Q: What does r2SCAN give for hexagonal Ni2La2SiAs in P-6m2?
A: The density of electronic states g(E) within roughly 0.2 eV on either side of the Fermi level is 0.562 states/eV per atom, the intraband plasma frequency ωp (isotropic average) is 2.980 eV, the ωp (basal plane) is 3.617 eV, the Drude plasma energy ħω_p along the c axis is 0.695 eV, the ρ0λ averaged over transport directions is 26.42 10⁻¹⁶ Ω m² and the (ρλ)_ab is 17.93 10⁻¹⁶ Ω m².

Task: estimate the HISS result for Ge5SSe3Te in I4mm.
Answer: me* 0.21 m0

Task: estimate the PET-MAD-S 1.6 (machine-learned potential) result for tetragonal PtCaN in P4/mmm (remark: without LO-TO splitting).
Answer: highest phonon wavenumber at q = 0 (without LO–TO splitting) 829 cm-1

Task: estimate the WC result for Ta2TiNi in P4mm.
Answer: calculated E_gap 0.00 eV

Task: estimate the r2SCAN result for rhombohedral YInSc2N4 in R-3m.
Answer: theoretical density 5.781 g/cm³, mean nearest-neighbour distance 2.302 angstrom, a 3.299 angstrom, c lattice constant 31.97 angstrom and ⟨dNN⟩ (Y site, 6-fold coordination) 2.388 angstrom

Q: What does r2SCAN give for hexagonal SnNi in P63/mmc (lattice fixed to that of PtSn)?
A: The total magnetic moment per atom is 0.00 Bohr magnetons per atom.

Task: estimate the r2SCAN result for tetragonal cobalt distannide (CoSn2) in I4/mcm (+1.5% axial strain in the [110] direction).
Answer: cell volume per atom 18.2 Å^3/atom
In experiments on unstrained CoSn2 (I4/mcm), the volume is 18.42 Å³/atom (diffraction).

Q: What does PET-MAD-S 1.6 (machine-learned potential) give for monoclinic ZrHf2SeS5 in Cm?
A: The cell volume per atom is 23.2 Å^3/atom.

Task: estimate the HSE06 result for monoclinic Mn3CoFe2 in P2/m (remark: not the ground state; doubtful).
Answer: cell volume per atom 9.9 Å^3/atom

Task: estimate the r²SCAN+rVV10 result for rhombohedral Y3Ge2 in R-3m.
Answer: cell volume per atom 30.1 Å^3/atom

Task: estimate the HSE06 result for MgCd2S2Te in P3m1 (at 1.5 GPa).
Answer: cell volume per atom 26.9 Å^3/atom

Q: What does PBEsol give for monoclinic InTlRb2Br4 in P2/m?
A: The me* is 0.42 m0.

Task: estimate the r²SCAN+SOC result for TiHf2NbC4 in Pmm2.
Answer: calculated E_gap 0.00 eV

Q: What does LDA give for MgTaRh2 in P4/mmm?
A: The density of electronic states g(E) within roughly 0.2 eV on either side of the Fermi level is 0.746 states/eV per atom and the average electron speed at the Fermi level is 3.987 10⁵ m/s.

Q: What does MACE-MPA-0+D3(BJ) (machine-learned potential) give for orthorhombic dimagnesium silicate (Mg2SiO4) in Cmc21?
A: The ΔHf is -2.88 eV atom⁻¹.
When Mg2SiO4 (Pnma) is measured, the formation enthalpy is -2174 kJ/mol, or -3.2189 eV/atom (298 K).

Task: estimate the PBEsol result for Heusler Co2TiGe ((110) biaxial strain, ε = +1%).
Answer: total magnetic moment per atom 0.50 Bohr magnetons per atom
In the lab, unstrained Co2TiGe (L2_1, Fm-3m) shows a saturation moment per atom of 0.485 μB.